| compound | space group | functional | V/N [Å³ per atom] | experimental value |
|---|---|---|---|---|
| AlGa<sub>3</sub>In<sub>2</sub>Sb<sub>4</sub>As<sub>2</sub> | Cm, #8 | PBEsol | 28.4 | - |
| ordered Sn<sub>0.5</sub>Ge<sub>0.5</sub>SSe | C2/m, #12 | r2SCAN+D3(BJ) | 23.3 | - |
| alpha-sodium molybdate | - | PET-MAD-S 1.6 (machine-learned potential) | 13.3 | volume = 13.50 Å³/atom (298 K, diffraction) |
| fergusonite lanthanum niobate | - | PET-MAD-S 1.6+D3(BJ) (machine-learned potential) | 13.7 | volume = 13.85 Å³/atom (diffraction) |
| ε-InSe | P-6m2 | MACE-MPA-0+D3(BJ) (machine-learned potential) | 30.2 | - |
| chalcopyrite MgSiP2 | I-42d | r2SCAN+rVV10 | 20.7 | volume = 20.65 Å³/atom (diffraction) |
| GaAl3As4 | Cm | SevenNet-l3i5 (machine-learned potential) | 23.6 | - |
| RuHfPbSrO<sub>6</sub> | Pmmm, #47 | PBE | 13.4 | - |